First-principles data

Zn2ScAl3O8 [R-3m, no. 166], at the lattice parameters of Zn2ScGa3O8 by HSE06 → computed lowest direct band-gap energy E_dir 5.008 eV
ordered Ge2.5Si0.5N4 [F-43m, no. 216], biaxial ε_∥ = -1.5%, (111) plane by HSE12s → computed lowest direct band-gap energy E_dir 3.492 eV
ordered K0.5Na0.5TlCl2 [P2/m, no. 10], at the lattice parameters of KNaTl2Br4 by rSCAN → computed lowest direct band-gap energy E_dir 3.895 eV
SrSn4Se5 [Immm, no. 71], uniaxial ε_[010] = -3%, ε_⊥ = 0 by HSE06 → computed lowest direct band-gap energy E_dir 0.374 eV
Li4Sr3SnSiN6 [Cm, no. 8] by DD-r²SCANH → computed lowest direct band-gap energy E_dir 3.979 eV
Ba3Sr4O7 [Immm, no. 71] by TASK → computed lowest direct band-gap energy E_dir 3.925 eV
NbFeAs [F-43m, no. 216] by DD-RSH-CAM → computed lowest direct band-gap energy E_dir 2.091 eV
BaB2PbO6 [R-3], +2% biaxial strain in the (10-10) plane by PBEsol → computed lowest direct band-gap energy E_dir 2.417 eV
O1-nickel(IV) oxide, [11-20]–[0001] shear strain: +4.5% by RS-DDH → computed lowest direct band-gap energy E_dir 2.498 eV
Ba2AuN [R3m, no. 160] by r²SCAN → computed lowest direct band-gap energy E_dir 1.063 eV
CuAgGa2S2Se2 [P1, no. 1] by GW (G0W0 from r²SCAN) → computed lowest direct band-gap energy E_dir 1.331 eV
ordered Si0.25Ge0.75O2 [P-4, no. 81], biaxial ε_∥ = -1.2%, (001) plane by r²SCAN50 → computed lowest direct band-gap energy E_dir 10.14 eV, strain energy E_s 0.572 meV/atom, average in-plane stress (tensile positive) -0.486 GPa
tetragonal barium dioxide, uniaxial ε_[001] = +1.5%, ε_⊥ = 0 by revPBE0 → computed lowest direct band-gap energy E_dir 4.720 eV
RbCa2Cl5 [Immm], +2.4% shear strain between [010] and [100] by HSE06 → computed lowest direct band-gap energy E_dir 6.146 eV, strain energy E_s 0.346 meV/atom, tangential stress 0.166 GPa
HgF2 [Pnma], +1% uniaxial strain along [100] by HSE06 → computed lowest direct band-gap energy E_dir 2.719 eV, strain energy E_s 0.364 meV/atom, longitudinal stress in uniaxial tension (+) or compression (−) 0.830 GPa
NaRhSe2 [P-3m1, no. 164] by HSE06 → computed lowest direct band-gap energy E_dir 1.839 eV
ordered Cs0.5K0.5LiSe [P4mm, no. 99] by HSE06 → computed lowest direct band-gap energy E_dir 3.360 eV
AlBP2 [P-4m2, no. 115] by rMS-RPBEl → computed lowest direct band-gap energy E_dir 0.924 eV
In4AlSb5 [R3m] by HISS → computed lowest direct band-gap energy E_dir 1.036 eV, orientationally averaged effective hole mass (harmonic average) 0.121 m0
Sr4GeSe5 [I4, no. 79] by HSEsol → computed lowest direct band-gap energy E_dir 3.118 eV
Rb2NaGaI4 [P2/m] by HSE03 → computed lowest direct band-gap energy E_dir 3.713 eV
tin(IV) oxide [I-42d, no. 122] by r²SCAN0 → computed lowest direct band-gap energy E_dir 5.211 eV; vs measured: SnO2 (P42/mnm): band gap 3.6 eV (n-type)
Ba5AsP7 [Cm] by ωB97X → computed lowest direct band-gap energy E_dir 5.910 eV
c-boron nitride, uniaxial ε_[111] = +3.6%, ε_⊥ = 0 by HSE06 → computed lowest direct band-gap energy E_dir 9.383 eV; vs measured: BN (hexagonal (h-BN), P63/mmc): smallest direct gap 6.45 eV (film, doped, 300 K, photocurrent excitation spectroscopy)
ordered Rb0.8K0.2H [R-3m, no. 166], biaxial ε_∥ = -1%, (0001) plane by DSH → computed lowest direct band-gap energy E_dir 5.865 eV
BaLaNO [R3m, no. 160] by mBJ → computed lowest direct band-gap energy E_dir 1.970 eV
lithium hydroselenide [R3m, no. 160] by r²SCANh → computed lowest direct band-gap energy E_dir 3.952 eV
TeO3 [R-3c], +2.4% biaxial strain in the (0001) plane, other dimensions held by LDA → computed lowest direct band-gap energy E_dir 1.053 eV
Ga2Al5P7 [R3m, no. 160] by revTPSS → computed lowest direct band-gap energy E_dir 2.109 eV
ordered Mg0.75Zn0.25O [Pm-3m, no. 221], biaxial ε_∥ = -1%, (001) plane by N12-SX → computed lowest direct band-gap energy E_dir 5.635 eV
scheelite scandium orthovanadate by DD-RSH-CAM → computed lowest direct band-gap energy E_dir 5.078 eV; vs measured: ScVO4 (I41/amd): optical gap 3.49 eV (77 K, lowest band of the luminescence excitation spectrum)
herzenbergite (stannous sulfide), under 2 GPa by HSEsol → computed lowest direct band-gap energy E_dir 1.312 eV; vs measured: SnS (orthorhombic puckered-layer (Pmcn), Pnma) at ambient pressure: smallest direct gap 1.28 eV (300 K, polarized reflection/transmission)